Simulation summary

When Ge2SiN4 [Pm] (+1% uniaxial strain along [010]) is calculated with LDA, the V/N is 11.6 A^3/atom.

When WO3 [P4/nmm] (-3% biaxial strain in the (001) plane, other dimensions held) is calculated with HSE06@PBE, the theoretical energy band gap is 2.25 eV. When unstrained WO3 (P21/c) is measured, the band gap is 2.7 eV (indirect).

We ran GGA-PBEsol on NiGa2S2Se2 [C2] and found that its N(E) within ~0.2 eV of EF is 0.526 states/eV per atom, its spin polarization near EF is -56.84 % and its largest on-site spin moment is 1.029 μB.

When monoclinic C3 Fe1 Pt6 [Cm, No. 8] is calculated with GGA-PBE, the magnetic moment is 0.23 μB per atom.

We ran GGA-PBEsol on rhombohedral Cl4 Cs6 O1 [R-3c, No. 167] (-1% uniaxial strain along [0001]) (remark: doubtful) and found that its direction-averaged hole mass mh (harmonic mean) is 4.835 m_0.

We ran PBE+rVV10L on tetragonal Co1 Li2 Mn1 P2 [P-4m2, No. 115] (+0.5% biaxial strain in the (001) plane) and found that its V/N is 13.4 A^3/atom.

We ran GGA-PBEsol on tetragonal Cr1 O3 Sb1 [P4mm, No. 99] (at 6 GPa) and found that its magnetic moment is 0.59 μB per atom.

When α-Si3N4 [P31c] (+1.5% uniaxial strain along [1-100]) is calculated with HSE06@PBE, the theoretical Eg (direct) is 6.039 eV. Experimentally, unstrained Si3N4 (P31c) has an optical gap of 5.6 eV (powder, diffuse reflectance edge).

We ran PBEsol+SOC on Si2CGe [Pmm2] and found that its N(E) within ~0.2 eV of EF is 0.137 states/eV per atom.

When cubic Ag2O [Pn-3m] (-1.6% biaxial strain in the (110) plane) is calculated with MACE-MPA-0+D3(BJ) (machine-learned potential), the E_strained − E_unstrained is -0.017 meV/atom and the average in-plane normal stress (+ tensile, − compressive) is 0.013 GPa.

When monoclinic ordered In0.5Al0.5P [Cm, No. 8] is calculated with GGA-PBE (remark: doubtful: it includes the strain energy of another functional's geometry), the ΔHf is -0.43 eV/atom.

When hexagonal Re1 S2 Te2 W1 [P-6m2, No. 187] is calculated with LDA (remark: doubtful: it includes the strain energy of another functional's geometry), the ΔHf is -0.24 eV/atom.